According to r2SCAN, FeRh3Al4 (P4/mmm) has a cell volume per atom of 12.9 Å^3/atom.

According to r2SCAN+U, TlV2(P2O7)2 (P-1) has a cell volume per atom of 12.6 Å^3/atom.

At the r2SCAN level, Ag2Cu2AsO6 (C2/m) shows a cell volume per atom of 12.4 Å^3/atom.

According to r2SCAN, Ti4Mn3Co (P4/mmm) has a cell volume per atom of 13.4 Å^3/atom.

According to r2SCAN+rVV10, MgI2 (R-3m) has a cell volume per atom of 34.4 Å^3/atom. In experiments on MgI2 (P-3m1), the volume is 34.18 Å³/atom (150 K, diffraction).

According to r2SCAN, Pd5Si (C2/m) has a cell volume per atom of 14.6 Å^3/atom.

According to r2SCAN+rVV10, C14H17NO2 (P2_1) has a cell volume per atom of 8.5 Å^3/atom.

According to r2SCAN+rVV10, Rb2Pu2ZrSe6 (C2/m) has a cell volume per atom of 32.4 Å^3/atom.

At the r2SCAN level, Rh2Ir9Pt (P4/mmm) shows a cell volume per atom of 14.2 Å^3/atom.

According to r2SCAN, YCu6Zn6 (Immm) has a cell volume per atom of 13.9 Å^3/atom.

According to r2SCAN, TiVW (P-1) has a cell volume per atom of 15.3 Å^3/atom.

At the r2SCAN level, Fe2Co3Pt4 (C2/m) shows a cell volume per atom of 13.4 Å^3/atom.

According to r2SCAN, Y4AuO7 (C2/m) has a cell volume per atom of 13.7 Å^3/atom.

At the r2SCAN+rVV10 level, C14H6Cl2CuN2O8 (P-1) shows a cell volume per atom of 12.0 Å^3/atom.

According to r2SCAN+rVV10, BiNi2Te3 (C2/m) has a cell volume per atom of 23.4 Å^3/atom.

According to r2SCAN, Au6Sn12Ge (R-3) has a cell volume per atom of 26.4 Å^3/atom.

At the r2SCAN level, Ca2Au7Zn2 (C2/m) shows a cell volume per atom of 20.5 Å^3/atom.

At the r2SCAN level, YFe5Al7 (Imm2) shows a cell volume per atom of 14.5 Å^3/atom.

At the r2SCAN level, AgBiCuF6 (C2/c) shows a cell volume per atom of 15.2 Å^3/atom.

At the r2SCAN level, Ce9YO20 (P-1) shows a cell volume per atom of 13.4 Å^3/atom.

At the r2SCAN level, KTiIO6 (P312) shows a cell volume per atom of 15.3 Å^3/atom.

At the r2SCAN level, Sc2ZrPdCu2Al3 (Amm2) shows a cell volume per atom of 17.0 Å^3/atom.

At the r2SCAN level, Na2AuF6 (P21/c) shows a cell volume per atom of 14.3 Å^3/atom.

According to r2SCAN, V2MoSn (P4/mmm) has a cell volume per atom of 15.8 Å^3/atom.

At the r2SCAN level, K2Na2Sb2F10·3H2O (Cmcm) shows a cell volume per atom of 12.6 Å^3/atom. When K2Na2Sb2H6O3F10 (P21/m) is measured, the volume is 12.74 Å³/atom (diffraction).

At the r2SCAN level, La2Rh5B4 (Fmmm) shows a cell volume per atom of 14.3 Å^3/atom. Experimentally, it has a volume of 14.17 Å³/atom (diffraction).

According to r2SCAN, La4Co3Cu (Pmm2) has a cell volume per atom of 22.9 Å^3/atom.

According to r2SCAN, ZrCu4Zn8 (I4/mmm) has a cell volume per atom of 13.7 Å^3/atom.

According to r2SCAN, ordered SrIn0.5Al0.5 (Amm2) has a cell volume per atom of 34.3 Å^3/atom.

According to r2SCAN+rVV10, La2YSb3 (C2/m) has a cell volume per atom of 33.0 Å^3/atom.

At the r2SCAN level, MgRh6Ge3P (P-6m2) shows a cell volume per atom of 14.7 Å^3/atom.

According to r2SCAN, Fe3Pd12Ag (P4/mmm) has a cell volume per atom of 14.7 Å^3/atom.